First-principles data

compound; symmetry; system; experiment; functional; remark; magnetic moment [μ_B/atom]
Cs2CrF2I4; #139; -; -; r2SCAN; -; 0.28
CuMoF6; #147; -; -; N12; -; 0.29
Mn3Cu; #59; -; -; r2SCAN; doubtful; 0.76
Ru4Co2MnNi; #38; -; -; r²SCAN+rVV10; -; 0.69
HfTiZr4In4; #83; -; -; HSE06; -; 0.42
LaIrCoO6; #149; -; -; LDA+SOC; -; 0.13
Fe5In; #164; -; -; PBEsol; -; 1.91
Fe3Pd5; #65; spins ferromagnetic; -; LAK; -; 1.44
ScNb3Co8; #160; on the lattice of ScZr3Co8; -; r2SCAN; -; 0.95
Fe6SnGe; P4/mmm; on the lattice of Fe6GaGe; -; r2SCAN; -; 1.88
MoGeO4; Pmmm; -; -; r2SCAN; -; 0.21
MnFe2Sn; P4/mmm; -; MnFe2Sn (P63/mmc): saturation moment per atom = 1.468 μB (polycrystal, 10 K); PBEsol; -; 0.28
CoCu; Pmma; at 20 GPa; -; r²SCAN-L; -; 0.82
Co3Cu3Al2; #38; -; -; r2SCAN; -; 0.54
TaMnCo2; #123; spins parallel; -; LDA; -; 0.40
CsRbMgCrH6; #156; spins ferromagnetic; -; r²SCAN+rVV10; -; 0.20
SmNiSi; #109; -; -; PBEsol; -; 1.87
Sr2CoB2O6; #12; -; -; WC; -; 0.27
AgCrTeF2; P4/mmm; spins parallel; -; r²SCAN-L; -; 0.66
Fe3Si; Fm-3m; +2.4% uniaxial strain along [001]; unstrained Fe3Si (DO3, Fm-3m): saturation moment per atom = 1.2 μB (extrapolated to 0 K); LDA (VWN); -; 1.10
TiMoTaO6; #163; -1.5% uniaxial strain along [11-20]; -; PBEsol; -; 0.33
FePt2Ni; #123; +1.5% biaxial strain in the (001) plane, other dimensions held; -; r2SCAN; -; 1.30
UCo3; #166; +4.5% biaxial strain in the (0001) plane, other dimensions held; -; r2SCAN; doubtful; 0.26
Li3NpS4; #15; -; -; PBEsol; -; 0.25